PET-OMat-S (machine-learned potential) predicts that Ta5Cr (space group C2/m) (-1% uniaxial strain along [001]) (remark: without LO-TO splitting) has a highest Γ-point phonon frequency of 218 cm-1. LDA predicts that Al1 B2 (space group P6/mmm, no. 191) (remark: without LO-TO splitting) has a highest Γ-point phonon frequency of 1008 cm-1. Experimentally, Al1 B2 (P6/mmm) has a highest zone-centre phonon of 980 cm⁻¹ (hexagonal Al1 B2-type, Raman scattering). HSE06 predicts that IrGe2 (space group Pnnm) (remark: without LO-TO splitting) has a highest Γ-point phonon frequency of 277 cm-1. HSE06+D3 predicts that NbSe2I2 (space group C2/m) (remark: without LO-TO splitting) has a highest Γ-point phonon frequency of 355 cm-1. PET-MAD-S 1.6 (machine-learned potential) gives Pb2Cd2S3Se (space group R-3m) (remark: without LO-TO splitting) a highest Γ-point phonon frequency of 256 cm-1. HSE03 predicts that In1 O1 Sr3 (space group Pm3̄m, no. 221) (-1% (001) biaxial strain) (remark: without LO-TO splitting) has a highest Γ-point phonon frequency of 230 cm-1. r²SCAN predicts that Cd1 Mg2 O3 (space group Pmmm, no. 47) (remark: without LO-TO splitting) has a highest Γ-point phonon frequency of 612 cm-1. rVV10 gives Cd3Sb2S4Te2 (space group R-3m) (on the lattice of Ca3Sb2S4Te2) (remark: without LO-TO splitting) a highest Γ-point phonon frequency of 226 cm-1.